First-principles data

compound  space group  system  theory  remark  result  measured
Fe2CoAl  #123  neutral Fe monovacancy, supercell of 32 atoms  DFT (PBE)  -  mean outward shift of the defect site's first shell of neighbours -0.030 Å; largest shift of a host atom 0.079 Å  -
ordered Ge0.5Sn1.5SiN4  #6  -  MACE-MPA-0 (machine-learned potential)  -  volume 14 Å³ per atom  -
BP  P63/mmc  sheet, 2 layers  SCAN  -  electron effective mass 0.11 electron masses  -
Al2Cu  #164  neutral N interstitial defect, Cu-rich environment, 27 atoms per supercell  DFT (r2SCAN)  doubtful  formation energy 0.1 eV  -
ordered InSe0.5S0.5  #12  2D sheet, layer count 2  PBE+D3(BJ)  -  electron affinity 4.0 eV  -
Cd2ZnSSe2  #8  -  HSE06@PBE  -  calculated smallest direct gap 1.627 eV  -
K2As2SnS6  P-3  -  MACE-MPA-0 (machine-learned potential)  -  volume 26 Å³ per atom  volume = 25.59 Å³/atom (293 K, diffraction)
Ge3P4  P63/m  -  PET-OMAD-S (machine-learned potential)  -  volume 23 Å³ per atom  -
ordered W0.5Mo0.5S2  #8  2D sheet, layer count 2  HSE06@PBE  doubtful  electron affinity 3.8 eV  -
YHf2Zr  #25  neutral antisite Hf on the Zr sublattice, 32-atom cell, chemical potentials of the pure elements  DFT (r2SCAN)  -  formation energy 0.0 eV  -
arsenic trisulfide  #2  2D sheet, number of layers: 1  PBE+D3(BJ)  -  electron affinity 3.5 eV  -
rock-salt TiN  Fm-3m  (001) surface, 16.8 Å film  RPBE  -  work function 2.7 eV  TiN (Fm-3m): work function = 3.74 eV
ordered In0.2Al0.2Ga0.6N  #10  -  DFT (PBEsol)  doubtful  hole mass (harmonic mean over directions) 0.673 m_e  -
6R-tantalum disulfide  -  neutral S monovacancy (site 2 of 4), supercell of 24 atoms  rVV10  -  density of states within about 0.4 eV of the Fermi level 0.436 states/eV per atom  -
rutile-type iridium oxide  -  (100) face, slab thickness = 9.0 Å  DFT (PBEsol)  -  density of states within about 0.2 eV of the Fermi level 0.701 states/eV per atom  -
3R-NbSe2  R3m  sheet, 1 layer  DFT (LDA)  -  work function 5.8 eV  NbSe2 (P63/mmc): work function = 5.9 eV